{"formula": "Ta2NiOs3Rh2", "sg": "P-4m2", "case": "(112) surface, no spin", "xc": "r2SCAN", "surface energy [J/m2]": 2.78}
{"formula": "BiO2", "sg": "Pna21", "xc": "r2SCAN", "calculated band gap [eV]": 1.61, "lab value": "BiO2 (C2/c): optical gap = 2.0 eV (at an unstated temperature)"}
{"formula": "RuZr6O(100) surface", "sg": "P-1", "xc": "r2SCAN", "surface energy [J/m2]": 1.65}
{"formula": "Al2InP3", "sg": "Cmc21", "xc": "r²SCAN+rVV10", "energy of formation [eV/atom]": -0.60}